formula & symmetry & system & experiment & theory & result \\
\hline
rhombohedral Ti3C2H & R3m & - & - & DFT-r2SCAN & shear modulus 131 GPa; Young's modulus 321 GPa \\
monoclinic mercury(II) molybdate (HgMoO4) & C2/c & - & - & DFT-r2SCAN & formation energy -1.6 eV per atom \\
cubic KBa4B3N6 & Im-3m & - & - & DFT-r2SCAN & volume 19 Å³ per atom \\
orthorhombic La2Ge2Si & Cmcm & - & - & DFT-r2SCAN & volume 24 Å³ per atom \\
calcite-type aluminum orthoborate & R-3c & - & - & AFQMC on the volume (against r2SCAN) & correction by AFQMC to the volume 0.4 % \\
triclinic KSnO2 & P-1 & - & - & DFT-r2SCAN & density 4.49 g/cm³; energy above competing phases 26 meV/atom; cohesive energy 4.16 eV/atom \\
orthorhombic SrLaPd & Pnma & - & - & r2SCAN+rVV10 & density 6.04 g/cm³; energy above competing phases 87 meV/atom; cohesive energy 3.99 eV/atom; states at Fermi level 0.87 per eV per atom \\
antifluorite sodium sulphide & - & - & density = 1.856 g/cm³ (cubic, 287 K), cohesive energy = 204.7 kcal/mol (experimental atomization energy per formula unit) & r2SCAN+rVV10 & density 1.90 g/cm³; energy above competing phases -598 meV/atom; cohesive energy 3.05 eV/atom \\
tetragonal BaBe2P2 & I4/mmm & - & - & AFQMC on the volume (with the RPA's size correction) & bulk modulus by AFQMC 76.6 GPa; volume by AFQMC 17.86 Å³ per atom; correction by AFQMC to the volume -1.3 % \\
tetragonal Ba3Sc2F12 & P4/mbm & - & - & DFT-r2SCAN & density 4.83 g/cm³; energy above competing phases -47 meV/atom; cohesive energy 5.73 eV/atom \\
scheelite-type YVO4 & I41/a & - & YVO4 (zircon, I41/amd): band gap = 3.8 eV (single crystal, optical absorption and reflectance) & DFT-HSE06 & calculated least direct gap 4.40 eV \\
β-Si3N4 & P63/m & (11-20) surface & Si3N4 (phase not stated): mean surface energy = 1.8 J/m² (clean powder surface) & DFT-r2SCAN & surface energy 2.2 J/m² \\